The point defect V_Pb (q = 0) in PbLi3 [#225] (supercell size: 32 atoms) was studied in PBEsol, where its DOS within ~0.4 eV of EF equals 0.334 states/eV per atom.
A (0001) slab of Pt2Si3 [#194] (6.0 Å thick film) was studied in rev-vdW-DF2 (remark: doubtful: it includes the strain energy of another functional's geometry), where its surface energy γ equals 1.37 J/m².
Within r2SCAN, ZrTi3Pd4Sn4 [P-43m] is found to have a mean atomic volume of 20.1 Å^3/atom.
Within HSE06@PBE, monoclinic zirconium oxide is found to have a calculated electronic band gap of 5.58 eV. In the lab, ZrO2 (P21/c) shows a band gap of 5.5 eV.
The (100) surface of WFeCo2P2 [Pmn21] (5.4 Å film) was studied in PBEsol, where its DOS within ~0.2 eV of EF equals 0.942 states/eV per atom, its degree of spin polarisation around EF equals -3.26 % and its maximum local spin moment equals 1.309 μB.
Within PBEsol, the point defect N_O in Sr6SiGeO2 [#44] (with 25% nitrogen) is found to have a calculated energy gap between occupied and unoccupied states of 0.000 eV.
Within HSE06@PBE, TaNa4Sb3O12 [#2] is found to have a calculated electronic band gap of 3.38 eV.
Al4SbAs3 [P-43m] was studied in PBE, where its K0 equals 62 GPa.
Within PBEsol, a (10-10) slab of PtNi [#166] (4.6 Å thick film) is found to have a magnetization M of 0.56 μB per atom.
A (100) slab of WNbO4 [#113] (7.4 Å thick film) was studied in PBEsol, where its surface energy γ equals 1.36 J/m².
A sheet of HfSn3Te6S2 was studied in PBEsol, where its calculated electronic band gap equals 0.00 eV.
Within PBE, the (110) surface of Sc4GaN5 [C2/m] (11.9 Å film) (remark: doubtful: it includes the strain energy of another functional's geometry) is found to have a surface energy γ of 2.51 J/m².
A (110) slab of AgCo2 [#139] (7.5 Å thick film) was studied in PBEsol, where its calculated electronic band gap equals 0.00 eV.
Within GLLB-SC, an ultrathin sheet of Mo4Te3SSe4 is found to have a harmonic average of the effective mass of holes over crystal directions of 0.638 m0.
An ultrathin sheet of B2CTe [#156] (thickness of 2 layers) was studied in rev-vdW-DF2 (remark: doubtful: differences from other cells or methods may come from unequal k-meshes, smearings or other settings), where its ⟨dNN⟩ equals 1.805 Å, its distance between the outermost atomic planes equals 9.370 Å and its average layer spacing d_avg equals 6.247 Å.
Within r²SCAN+D3(BJ)-ATM, Ti2TaVO8 [P1] (remark: doubtful: it includes the strain energy of another functional's geometry) is found to have an energy relative to the composition-weighted average of TiVO4 and TiTaO4 in their Pc forms of -75.08 meV atom⁻¹.